Task: estimate the MACE-MPA-0 (machine-learned potential) result for Ba2CdWO6 (Fm-3m, #225) (at the lattice parameters of Ba2MnWO6).
Answer: incompressibility 138 GPa

Q: What does PET-MAD-S 1.6+D3(BJ) (machine-learned potential) give for X2-Sc2SiO5 (C2/c) (-0.75% biaxial strain in the (001) plane)?
A: The average volume per atom is 11.5 Å^3/atom.

Task: estimate the PET-MAD-S 1.6 (machine-learned potential) result for Zr3VC3N (R3m, #160).
Answer: lowest zone-center optical phonon frequency (negative if imaginary) 118.2 cm-1

Task: estimate the PBEsol+DMFT result for Ba6Pd5O15 (R32, #155).
Answer: maximum dynamically screened moment of a d shell in the paramagnetic state 1.663 μ_B and maximum instantaneous local moment of a d shell 1.748 μ_B

Task: estimate the r²SCAN+D3(BJ)-ATM result for BaCuSO (Pmmm, #47) (uniaxially strained by +0.75% along [001]).
Answer: average volume per atom 19.9 Å^3/atom

Q: What does LDA give for CaIrO3 (P6322, #182) (+1.5% equibiaxial strain in (0001), other strain components zero)?
A: The D(E) averaged from about 0.2 eV below to about 0.2 eV above E_F is 0.564 states/eV per atom.

Q: What does PET-OMat-S (machine-learned potential) give for Mg4Pt3Cd (P4/mmm, #123) (remark: without LO-TO splitting)?
A: The highest Γ-point phonon frequency is 305 cm-1.

Task: estimate the GGA-PBEsol result for MnMoF6 (P63/mmc).
Answer: formation energy per atom -1.91 eV per atom

Q: What does HSE06 give for Cd4MnS4Se (I-4, #82) (spin-polarized, FM)?
A: The magnetic moment is 0.50 μB per atom.

Task: estimate the r²SCAN result for TaCoIrAl5 (P1, #1).
Answer: formation energy per atom -0.38 eV per atom

Task: estimate the r²SCAN result for PrNiSi (I41md).
Answer: magnetic moment 0.76 μB per atom

Task: estimate the r²SCAN+D3(BJ) result for CdSn3Zn2O6 (Cmm2).
Answer: average volume per atom 16.9 Å^3/atom

Task: estimate the HSE06+D3 result for ordered GaTe0.5Se0.5 (P-3m1, #164) (pressurized to 2 GPa).
Answer: computed lowest direct bandgap 0.972 eV
As measured, GaTe0.5Se0.5 (alloy, monoclinic, C2/m) has a band gap of 1.8 eV (nanostructure, photoluminescence).

Q: What does SevenNet-l3i5 (machine-learned potential) give for RbCuAlF6 (P312)?
A: The formation energy per atom is -2.78 eV per atom.

Task: estimate the PET-OMAD-S (machine-learned potential) result for Zr2Cu3AgGe4 (C222, #21).
Answer: lowest zone-center optical phonon frequency (negative if imaginary) 27.68 cm-1

Task: estimate the vdW-DF-C09 result for 2H-CuAlO2 (uniaxially strained by +2.4% along [11-20]).
Answer: computed lowest direct bandgap 2.633 eV

Task: estimate the PET-OMAD-S (machine-learned potential) result for RbZnSeH (R-3m, #166).
Answer: average volume per atom 22.5 Å^3/atom

Task: estimate the GGA-PBEsol result for ordered RuSi0.75Ge0.25 (R3, #146) (+2.4% [1-100] uniaxial strain, lateral dimensions fixed).
Answer: energy relative to the unstrained structure 8.347 meV/atom and longitudinal stress in uniaxial tension (+) or compression (−) 8.377 GPa

Task: estimate the GGA-PBEsol result for K3CrO4 (I-42m, #121).
Answer: magnetic moment 0.12 μB per atom

Q: What does GW (G0W0@r²SCAN) give for TeAsBr (P3m1, #156) (at the lattice parameters of TeAsI)?
A: The computed lowest direct bandgap is 1.905 eV.

Task: estimate the WC result for Sr2CuO2I (R-3m, #166) (-2.4% equibiaxial strain in (0001), other strain components zero).
Answer: energy relative to the unstrained structure 11.26 meV/atom and mean in-plane stress σ_∥ (positive = tensile) -3.412 GPa

Task: estimate the LDA result for CaInSn (P63/mmc, #194) (pressurized to 2 GPa).
Answer: D(E) averaged from about 0.2 eV below to about 0.2 eV above E_F 0.343 states/eV per atom

Task: estimate the GGA-PBEsol result for Ta2O5 (C2/m, #12) (uniaxially strained by +1.2% along [100]).
Answer: energy relative to the unstrained structure 0.099 meV/atom and longitudinal stress in uniaxial tension (+) or compression (−) 0.411 GPa

Q: What does MACE-MPA-0 (machine-learned potential) give for ZrGeSiN4 (Imma, #74)?
A: The G_Hill is 100.8 GPa, the Hill Young's modulus E_H is 260.5 GPa, the VRH Poisson's ratio is 0.292, the longitudinal sound speed in the polycrystalline material is 8.016 km s⁻¹, the polycrystalline shear wave velocity is 4.344 km s⁻¹ and the Debye characteristic temperature from elastic data is 648.7 K.

Q: What does HSE06 give for VCuO2 (P63/mmc, #194) (remark: doubtful: the run may have ended in a false, metastable or unconverged electronic or spin state)?
A: The max. atomic spin moment m_s is 0.059 μ_B.

Task: estimate the SCAN result for PbAg2C2O6 (P-3, #147) (at the lattice parameters of CaAg2C2O6).
Answer: computed E_gap 3.03 eV

Q: What does PET-OMAD-S (machine-learned potential) give for Mo3VTe8 (Imm2) (remark: doubtful: it includes the strain energy of another functional's geometry)?
A: The formation energy per atom is -0.27 eV per atom.

Task: estimate the GGA-PBEsol result for Ag2AuSb4 (C2/m, #12).
Answer: formation energy per atom 0.07 eV per atom

Task: estimate the GGA-PBEsol result for MnFe6Co (P4/mmm, #123) (uniaxially strained by +1.5% along [001]).
Answer: average lateral strain -0.545 %

Q: What does HSE06 give for L12 Pd3Sn (Pm-3m, #221) (biaxially strained by -3% in the (001) plane)?
A: The energy relative to the unstrained structure is 19.99 meV/atom and the mean in-plane stress σ_∥ (positive = tensile) is -8.064 GPa.

Q: What does r²SCAN give for KLaZrSnO6 (I-4, #82) (biaxially strained by +2% in the (110) plane)?
A: The computed E_gap is 4.18 eV.

Task: estimate the AM05 result for Ag3SeO3F3 (R3).
Answer: formation energy per atom -0.77 eV per atom